crystal & symmetry & system & functional & conduction band minimum below the vacuum level [eV] & measured \\
\hline
tungsten disulfide & P6$_3$/mmc & two-dimensional (2D) nanosheet, layer number N = 1 & HSEsol & 3.68 & WS2 (R3m): electron affinity = 3.62 eV (film, 1 layer, inverse photoemission with UPS) \\
hexagonal zinc sulfide & - & (10$\bar{1}$0) surface plane, 6.7 Å thick & PBE & 3.66 & ZnS (cubic, F-43m): electron affinity = 3.9 eV (298 K) \\